Calculated properties

optB86b-vdW run on 3R-MoTe₂ finished: formation energy per atom = -0.25 eV/atom; vs measured: MoTe2 (P21/m): formation enthalpy -84 kJ/mol, or -0.2902 eV/atom (powder, 298.15 K, quoted from O'Hare and Hope)
r²SCAN run on IrBa₂O₄ [C2] finished: formation energy per atom = -2.11 eV/atom
r²SCAN run on ordered In₀.₂Al₀.₈N [I4̄] finished: formation energy per atom = -1.27 eV/atom
r²SCAN run on Sc₁₄Pb₂N₁₀S₃ [P6̄m2] finished: formation energy per atom = -1.94 eV/atom
r²SCAN run on Sr₂LiSiB₃O₉ [P6₃/m] finished: formation energy per atom = -2.78 eV/atom
r²SCAN+rVV10 run on TaHf₄Ba₅N₁₀ [P4/n] finished: formation energy per atom = -1.57 eV/atom
r²SCAN+rVV10 run on MoV₂HfO₁₀ [Pmn2₁] finished: formation energy per atom = -2.65 eV/atom
r²SCAN+U run on CuTcO4 [Fd-3m] finished: formation energy per atom = -1.33 eV/atom
r²SCAN run on Mn₂As [R3̄m] finished: formation energy per atom = -0.27 eV/atom
r²SCAN run on PtNi₇ [R3̄m] finished: formation energy per atom = 0.05 eV/atom
r²SCAN run on WZnN₂ [P6₃mc] finished: formation energy per atom = -0.42 eV/atom
r²SCANh run on Lu15AgBi16O48 [P1] finished: formation energy per atom = -2.40 eV/atom
r²SCAN+rVV10 run on TaCoNiTe₂ [Pnma] finished: formation energy per atom = -0.32 eV/atom
r²SCAN run on Sr3SnNb8O24 [C2] finished: formation energy per atom = -2.95 eV/atom
r²SCAN run on SnSc₂Sm₂SiO [C2/m] finished: formation energy per atom = -1.56 eV/atom
r²SCAN run on PbTl₉Au₁₉PdSb₄P₁₆ [Pm] finished: formation energy per atom = -0.16 eV/atom
r²SCAN+rVV10 run on Ge₂NbMo₂Te₅ [I4̄2m] finished: formation energy per atom = -0.23 eV/atom
r²SCAN run on Sc₆GeTe₅ [C2/m] finished: formation energy per atom = -1.29 eV/atom
r²SCAN run on Y₂LaSi₂Te [Pmmn] finished: formation energy per atom = -1.09 eV/atom
B3LYP run on Sn₁₆ThCa₁₅O₄₈ [R3] finished: formation energy per atom = -2.38 eV/atom
r²SCAN+rVV10 run on Cu₂Sr₄NaSi₂Cl₃ [R3̄m] finished: formation energy per atom = -1.36 eV/atom
r²SCAN run on SrKPO₄ [Pnma] finished: formation energy per atom = -2.91 eV/atom
r²SCAN+rVV10 run on In₂CdGeN₄ [I4̄] finished: formation energy per atom = -0.12 eV/atom
r²SCAN run on TiRb₂O₃ [Cmce] finished: formation energy per atom = -2.62 eV/atom
r²SCAN run on FeGe16Si6O44(PO4) [P1] finished: formation energy per atom = -2.08 eV/atom
r²SCAN+rVV10 run on Al₆As₄S₃ [Cmc2₁] finished: formation energy per atom = -0.83 eV/atom
r²SCAN run on CuKCsPO₄ [P2₁/c] finished: formation energy per atom = -2.03 eV/atom
HSEsol run on alpha-GaCuO₂ finished: formation energy per atom = -1.50 eV/atom
r²SCAN run on TaTi₁₂Zr₃Cs₈AsO₃₅ [P1] finished: formation energy per atom = -3.05 eV/atom
GGA-PBEsol run on C40 TiSi2 [P6222] finished: formation energy per atom = -0.65 eV/atom; vs measured: TiSi2 (Fddd): formation enthalpy -42.9 kcal/mol (298 K)
r²SCAN run on InSi₁₈As₆ [P3̄1m] finished: formation energy per atom = 0.00 eV/atom
r²SCAN+rVV10 run on MoWZrO₈ [P2₁] finished: formation energy per atom = -2.55 eV/atom